PET-OMat-S (machine-learned potential) predicts that PdPtNi2 in R-3m has an elastic stiffness c44 of 74.85 GPa, a polycrystalline Poisson's ratio ν (Hill average) of 0.318, a longitudinal sound speed in the polycrystalline material of 4.848 km s⁻¹, a transverse sound velocity vt of the polycrystalline aggregate of 2.506 km s⁻¹ and a Debye temperature ΘD from the average sound velocity of 351.9 K. PET-OMAD-S (machine-learned potential) predicts that CaMg2Sb2 in P-3m1 has an elastic stiffness c44 of 28.77 GPa, a polycrystalline Poisson's ratio ν (Hill average) of 0.227, a longitudinal sound speed in the polycrystalline material of 4.345 km s⁻¹, a transverse sound velocity vt of the polycrystalline aggregate of 2.582 km s⁻¹ and a Debye temperature ΘD from the average sound velocity of 281.3 K. As measured, it has a longitudinal speed of sound of 4.33 km/s (polycrystal) and a transverse speed of sound of 2.716 km/s (polycrystal).